Calculated properties

According to r2SCAN, B2 TaRu (Pm-3m) has an a-axis lattice constant of 3.159 Å, a mass density of 14.85 g/cm^3, an avg. NN distance rNN of 2.736 Å, a shortest Ta–neighbor distance in the first coordination shell of 2.736 Å and a longest center-to-vertex distance in the Ta coordination polyhedron of 2.736 Å. Measurements on TaRu (Pm-3m) find a = 3.187 Å (diffraction). Measurements on TaRu (L1_0, P4/mmm) find a density of 14.83 g/cm³.